Simulation summary

Compound & Space group & System & experimental value & Method & Remark & Result \\
\hline
β-calcium nitride & - & - & - & r2SCAN meta-GGA & - & shear modulus 41 GPa; Young's modulus 105 GPa \\
GaRuO3 & P-1 & no spin & - & r2SCAN meta-GGA & - & density 7.13 g/cm³; cohesive energy 4.96 eV/atom \\
Co$_{2}$GeS$_{4}$ & I$\bar{4}$2m & - & - & r2SCAN meta-GGA & - & volume 20.2 Å³/atom \\
InSi$_{2}$Sb & P3 & - & - & r2SCAN+rVV10 & - & volume 26.9 Å³/atom \\
ZrZnBa$_{2}$S$_{5}$ & Cmcm & - & - & r2SCAN meta-GGA & - & magnetic moment 0.00 μB/atom \\
SnOS & P$\bar{1}$ & - & - & r2SCAN+rVV10 & - & volume 17.5 Å³/atom \\
Zr6AlGe & P42 & - & - & r2SCAN meta-GGA & - & density 6.24 g/cm³; energy above competing phases 52 meV/atom; cohesive energy 5.61 eV/atom; states at Fermi level 0.94 per eV per atom \\
NiSi$_{2}$S$_{5}$ & P$\bar{1}$ & - & - & r2SCAN+rVV10 & - & calculated band gap 0.00 eV \\
NbMg$_{2}$N$_{3}$ & C2/c & - & - & DD-r2SCANH with spin-orbit coupling & - & excess of the least direct gap over the band gap by DD-r2SCANH 0.70 eV \\
NbLa$_{3}$S$_{5}$ & P4/mmm & - & - & r2SCAN+rVV10 & - & formation energy -1.92 eV/atom \\
Sc$_{2}$FeCuO$_{6}$ & C2/m & - & - & r2SCAN+U & - & formation energy -2.56 eV/atom \\
scheelite-type lutetium orthovanadate & - & - & LuVO4 (I41/amd): bulk modulus = 147 GPa (powder, high-pressure X-ray diffraction in methanol-ethanol) & r2SCAN meta-GGA & - & bulk modulus 166 GPa \\
NbCrP3 & C2/m & - & - & r2SCAN+rVV10 & - & volume 15.3 Å³/atom \\
Mn$_{2}$ZrYC$_{2}$ & P$\bar{4}$m2 & - & - & r2SCAN+rVV10 & not an altermagnet & spin polarisation of a current along its best direction 0.00 % \\
Ge$_{2}$WO$_{5}$ & P2$_{1}$/c & - & - & r2SCAN meta-GGA & - & density 7.06 g/cm³; energy above competing phases 119 meV/atom; cohesive energy 5.47 eV/atom; states at Fermi level 0.07 per eV per atom \\
LiB$_{5}$O$_{2}$N$_{4}$ & P$\bar{4}$m2 & - & - & HSE06 hybrid DFT & - & calculated least direct gap 6.18 eV \\
CoGaNbO6 & Pc & - & - & r2SCAN+U & - & formation energy -2.04 eV/atom \\
FeSeF7 & R-3m & - & - & r2SCAN+U+rVV10 & - & calculated least direct gap 4.30 eV \\
TiGe$_{3}$N$_{5}$ & R$\bar{3}$m & - & - & r2SCAN meta-GGA & - & formation energy -0.46 eV/atom \\
(100)-oriented Ni$_{2}$GdO$_{4}$ surface & Fd$\bar{3}$m & - & - & r2SCAN meta-GGA & - & work function 4.71 eV \\
In$_{2}$Zn$_{2}$Se$_{5}$ & C2 & - & - & r2SCAN+rVV10 & - & volume 25.9 Å³/atom \\
BAsO3Se & P21 & - & - & r2SCAN+rVV10 & - & formation energy -1.59 eV/atom \\
Al2MoO5 & P21/c & - & - & r2SCAN meta-GGA & - & largest atomic moment 0.20 μB; magnetisation 0.00 T; size of the spin polarisation at Fermi level 0.00 %; lead of parallel spins over the best other order -6 meV per magnetic atom \\
Au2GeSiP2 & P1 & - & - & HSE06 hybrid DFT & - & calculated least direct gap 1.01 eV \\